Calculated properties

Al5Pt3Si (P4/nmm) was studied in DFT (r2SCAN), where its mean atomic volume equals 17 A^3/atom.

rubidium silicate (Rb2SiO3) (Cmcm) was studied in r²SCAN+rVV10, where its mean atomic volume equals 18 A^3/atom. In the lab, Rb2SiO3 (P21/c) shows a volume of 19.01 Å³/atom (diffraction).

ScSbO3 (R3m) was studied in DFT (r2SCAN), where its mean atomic volume equals 15 A^3/atom.

Within DFT (r2SCAN), BePd3H (P4/mmm) is found to have a mean atomic volume of 11 A^3/atom.

Within DFT (r2SCAN), Hg2PI (P-4m2) is found to have a mean atomic volume of 32 A^3/atom.

Within r²SCAN+rVV10, Si2IBr (P3m1) is found to have a mean atomic volume of 29 A^3/atom.

GaBr3Cl6 (R-3) was studied in rev-vdW-DF2, where its mean atomic volume equals 27 A^3/atom.

AlGa3 (Pm-3m) was studied in DFT (r2SCAN), where its mean atomic volume equals 17 A^3/atom.